DFT results

NbO2 (Pbca) | PBEsol | formation energy: -2.60 eV/atom [experiment: NbO2 (I41/a): formation enthalpy = -796 kJ/mol (298 K, thermochemical tables)]